monoclinic Zn3MgO4 (Pm, No. 6), +0.75% strain applied along the [001] axis; DFT-PBEsol; unit cell dimension a: 5.181 Å; cell parameter along the b axis: 3.246 Å; length of lattice vector c: 5.651 Å; calculated density: 4.969 g/cm^3; mean nearest-neighbour (NN) spacing: 1.972 Å; shortest bond length from O to its first coordination sphere: 1.962 Å
tetragonal V2Ca3O7 (I4/mmm, No. 139); DFT-r2SCAN; unit cell dimension a: 3.737 Å; length of lattice vector c: 19.46 Å; calculated density: 4.084 g/cm^3; mean nearest-neighbour (NN) spacing: 2.013 Å
monoclinic AlGa7N8 (Cm, No. 8), at 8 GPa; DFT-r2SCAN; unit cell dimension a: 21.13 Å; cell parameter along the b axis: 3.139 Å; length of lattice vector c: 5.436 Å; calculated density: 5.977 g/cm^3; mean nearest-neighbour (NN) spacing: 1.909 Å
trigonal TiHfBr6 (P-31m, No. 162), (11-20) plane strained biaxially by +1.5%; r2SCAN+D3(BJ); unit cell dimension a: 6.736 Å; length of lattice vector c: 6.171 Å; calculated density: 4.886 g/cm^3; mean nearest-neighbour (NN) spacing: 2.612 Å; lattice strain Δd/d0 of the (11-20) planes: -0.638 %
trigonal Pt2TiSSe5 (P3m1, No. 156); r2SCAN+rVV10; unit cell dimension a: 3.643 Å; length of lattice vector c: 16.84 Å; calculated density: 7.423 g/cm^3; mean nearest-neighbour (NN) spacing: 2.505 Å
trigonal Hg3Cd5S8 (P3m1, No. 156); DFT-r2SCAN; unit cell dimension a: 4.181 Å; length of lattice vector c: 27.20 Å; calculated density: 5.727 g/cm^3; mean nearest-neighbour (NN) spacing: 2.554 Å; shortest bond length from Hg to its first coordination sphere: 2.564 Å; longest Hg bond length in the first coordination shell: 2.576 Å
orthorhombic BN (Fmm2, No. 42); r2SCAN+rVV10; unit cell dimension a: 2.504 Å; cell parameter along the b axis: 6.532 Å; length of lattice vector c: 4.329 Å; calculated density: 2.328 g/cm^3; mean nearest-neighbour (NN) spacing: 1.444 Å; shortest bond length from B to its first coordination sphere: 1.444 Å [experiment: BN (cubic, F-43m): density = 3.5 g/cm³ (298 K)]
hexagonal Ba3As2P (P-62m, No. 189); DFT-r2SCAN; unit cell dimension a: 8.649 Å; length of lattice vector c: 6.536 Å; calculated density: 4.649 g/cm^3; mean nearest-neighbour (NN) spacing: 2.861 Å
orthorhombic CuAgPdS4 (Imma, No. 74), at 1.5 GPa; DFT-r2SCAN; unit cell dimension a: 6.658 Å; cell parameter along the b axis: 7.056 Å; length of lattice vector c: 10.93 Å; calculated density: 5.255 g/cm^3; mean nearest-neighbour (NN) spacing: 2.342 Å; shortest bond length from Ag to its first coordination sphere: 2.428 Å
trigonal Mo3NbSe7Te (P3m1, No. 156), (0001) plane strained biaxially by -2%; r2SCAN+D3(BJ); unit cell dimension a: 3.303 Å; length of lattice vector c: 26.28 Å; calculated density: 7.095 g/cm^3; mean nearest-neighbour (NN) spacing: 2.547 Å; shortest bond length from Te to its first coordination sphere: 2.696 Å; longest Te bond length in the first coordination shell: 2.696 Å
orthorhombic GaNiMgO4 (Imma, No. 74), (100) plane strained biaxially by +0.5%; DFT-r2SCAN; unit cell dimension a: 5.808 Å; cell parameter along the b axis: 5.934 Å; length of lattice vector c: 8.063 Å; calculated density: 5.180 g/cm^3; mean nearest-neighbour (NN) spacing: 1.897 Å; shortest bond length from Mg to its first coordination sphere: 2.029 Å
monoclinic Zn6SSe2Te3 (Pm, No. 6); DFT-PBEsol; unit cell dimension a: 7.107 Å; cell parameter along the b axis: 4.115 Å; length of lattice vector c: 10.04 Å; calculated density: 5.458 g/cm^3; mean nearest-neighbour (NN) spacing: 2.450 Å; cell angle beta (conventional cell): 90.27 deg
BaVF6 (R-3m); DFT-HSE06; unit cell dimension a: 7.432 Å; length of lattice vector c: 7.181 Å; calculated density: 4.384 g/cm^3; mean nearest-neighbour (NN) spacing: 1.962 Å
tetragonal Al5FeHf (P4/mmm, No. 123), (110) plane strained biaxially by -2.4%; DFT-r2SCAN; unit cell dimension a: 4.070 Å; length of lattice vector c: 6.490 Å; calculated density: 5.707 g/cm^3; mean nearest-neighbour (NN) spacing: 2.513 Å; shortest bond length from Al to its first coordination sphere: 2.392 Å; longest Al bond length in the first coordination shell: 2.938 Å
rhombohedral MnCN2 (R-3m, No. 166); DFT-r2SCAN; unit cell dimension a: 3.321 Å; length of lattice vector c: 14.30 Å; calculated density: 3.463 g/cm^3; mean nearest-neighbour (NN) spacing: 1.483 Å [experiment: a = 3.358, c = 14.347 Å (293 K, X-ray diffraction)]
triclinic Nb2PtS6 (P-1, No. 2), atomic ordering with Cm symmetry; r2SCAN+D3(BJ); unit cell dimension a: 3.437 Å; cell parameter along the b axis: 6.612 Å; length of lattice vector c: 8.277 Å; calculated density: 5.431 g/cm^3; mean nearest-neighbour (NN) spacing: 2.414 Å
LiTiIrSi (F-43m); DFT-HSE06; unit cell dimension a: 5.931 Å; calculated density: 8.761 g/cm^3; mean nearest-neighbour (NN) spacing: 2.568 Å
epsilon1-Cu3Ge (Pmmn, No. 59), +2.4% strain applied along the [010] axis; DFT-r2SCAN; unit cell dimension a: 4.154 Å; cell parameter along the b axis: 5.364 Å; length of lattice vector c: 4.480 Å; calculated density: 8.757 g/cm^3; mean nearest-neighbour (NN) spacing: 2.565 Å; shortest bond length from Ge to its first coordination sphere: 2.564 Å [experiment: Cu3Ge (Pmmn): a = 4.2 Å (on the paper's own axes)]
triclinic C5H4N2O3Se2 (P-1, No. 2), at 2 GPa; HSE06+D3; unit cell dimension a: 5.829 Å; cell parameter along the b axis: 7.320 Å; length of lattice vector c: 8.893 Å; calculated density: 2.857 g/cm^3; mean nearest-neighbour (NN) spacing: 1.247 Å
Nb3ZnIn2 (P4/mmm), at 3 GPa; DFT-r2SCAN; unit cell dimension a: 2.909 Å; length of lattice vector c: 12.66 Å; calculated density: 8.890 g/cm^3; mean nearest-neighbour (NN) spacing: 2.839 Å; shortest bond length from Zn to its first coordination sphere: 2.769 Å; longest Zn bond length in the first coordination shell: 2.909 Å
beta-V2O5 (P21/m); r2SCAN+D3(BJ); unit cell dimension a: 6.257 Å; cell parameter along the b axis: 3.549 Å; length of lattice vector c: 7.042 Å; calculated density: 3.863 g/cm^3; mean nearest-neighbour (NN) spacing: 1.698 Å; cell angle beta (conventional cell): 90.33 deg [experiment: a = 7.114 Å (beta, monoclinic high-pressure polymorph, powder, crystal structure data from earlier work, on the paper's own axes); V2O5 (Pmmn): density = 3.357 g/cm³]
orthorhombic Mg10SeSTe8 (C222, No. 21); DFT-PBEsol; unit cell dimension a: 6.338 Å; cell parameter along the b axis: 31.20 Å; length of lattice vector c: 6.338 Å; calculated density: 3.644 g/cm^3; mean nearest-neighbour (NN) spacing: 2.700 Å
tetragonal CuCoNb2 (I4/mmm, No. 139), +1.5% strain applied along the [110] axis; DFT-r2SCAN; unit cell dimension a: 3.850 Å; length of lattice vector c: 15.64 Å; calculated density: 8.831 g/cm^3; mean nearest-neighbour (NN) spacing: 2.572 Å; shortest bond length from Nb to its first coordination sphere: 2.499 Å; longest Nb bond length in the first coordination shell: 3.013 Å
monoclinic Sn2ZrS4Se2 (Cm, No. 8), +1.6% strain applied along the [010] axis; HSE06+D3; unit cell dimension a: 13.80 Å; cell parameter along the b axis: 3.762 Å; length of lattice vector c: 9.034 Å; calculated density: 4.551 g/cm^3; mean nearest-neighbour (NN) spacing: 2.567 Å; shortest bond length from Se to its first coordination sphere: 2.653 Å
trigonal Al2Cu3PdZr2 (P3m1, No. 156); DFT-r2SCAN; unit cell dimension a: 4.238 Å; length of lattice vector c: 8.114 Å; calculated density: 7.020 g/cm^3; mean nearest-neighbour (NN) spacing: 2.578 Å
trigonal Eu2H3Cl (P-3m1, No. 164), (0001) plane strained biaxially by +0.8%; DFT-PBEsol; unit cell dimension a: 3.969 Å; length of lattice vector c: 6.520 Å; calculated density: 6.393 g/cm^3; mean nearest-neighbour (NN) spacing: 2.459 Å; shortest bond length from Cl to its first coordination sphere: 2.992 Å; longest Cl bond length in the first coordination shell: 3.260 Å
rhombohedral Al3In4As4P3 (R3m, No. 160); DFT-r2SCAN; unit cell dimension a: 4.122 Å; length of lattice vector c: 70.94 Å; calculated density: 4.451 g/cm^3; mean nearest-neighbour (NN) spacing: 2.496 Å; shortest bond length from P to its first coordination sphere: 2.357 Å; longest P bond length in the first coordination shell: 2.571 Å
wurtzite-stannite ZnCu2SiSe4; DFT-r2SCAN; unit cell dimension a: 7.742 Å; cell parameter along the b axis: 6.771 Å; length of lattice vector c: 6.452 Å; calculated density: 5.268 g/cm^3; mean nearest-neighbour (NN) spacing: 2.341 Å [experiment: a = 7.83, b = 6.737, c = 6.449 Å (295 K, X-ray powder diffraction, on the paper's own axes), density = 5.25 g/cm³]
tetragonal Co2RuTa (P4/mmm, No. 123); DFT-r2SCAN; unit cell dimension a: 3.708 Å; length of lattice vector c: 3.699 Å; calculated density: 13.06 g/cm^3; mean nearest-neighbour (NN) spacing: 2.619 Å; shortest bond length from Co to its first coordination sphere: 2.619 Å; longest Co bond length in the first coordination shell: 2.622 Å
trigonal GaCuOSe (P3m1, No. 156), at 5 GPa; DFT-r2SCAN; unit cell dimension a: 3.565 Å; length of lattice vector c: 5.834 Å; calculated density: 5.902 g/cm^3; mean nearest-neighbour (NN) spacing: 2.008 Å; shortest bond length from Se to its first coordination sphere: 2.331 Å; longest Se bond length in the first coordination shell: 2.396 Å
trigonal ZnCd2S2Te (P3m1, No. 156), +0.75% strain applied along the [1-100] axis; DFT-r2SCAN; unit cell dimension a: 4.204 Å; length of lattice vector c: 10.45 Å; calculated density: 5.032 g/cm^3; mean nearest-neighbour (NN) spacing: 2.533 Å; shortest bond length from S to its first coordination sphere: 2.490 Å; longest S bond length in the first coordination shell: 2.563 Å
PbGe2Si5 (Pmm2), +1.2% uniaxial strain along [001]; DFT-r2SCAN; unit cell dimension a: 3.986 Å; cell parameter along the b axis: 3.986 Å; length of lattice vector c: 11.53 Å; calculated density: 4.467 g/cm^3; mean nearest-neighbour (NN) spacing: 2.432 Å; longest Pb bond length in the first coordination shell: 2.614 Å